At the DFT-HSE06 level, Rb3AuBr2 (I4/mmm) (fixed Rb3AuI2 cell) shows a calculated VBM–CBM gap of 3.5 eV. At the HISS level, ZrTe3 (P2_1/m) shows a calculated VBM–CBM gap of 0.0 eV. As measured, it has a band gap of 0 eV (monoclinic, a metal, no gap). At the TASK level, PbTiO3 (P2_1/m) shows a calculated VBM–CBM gap of 3.9 eV. At the DFT (LDA) level, SrZn2P2 (I4/mmm) (remark: doubtful: the gap is so narrow that the bands may be crossed or inverted) shows a calculated VBM–CBM gap of 0.1 eV. When SrZn2P2 (P-3m1) is measured, the band gap is 1.7 eV (powder, diffuse reflectance).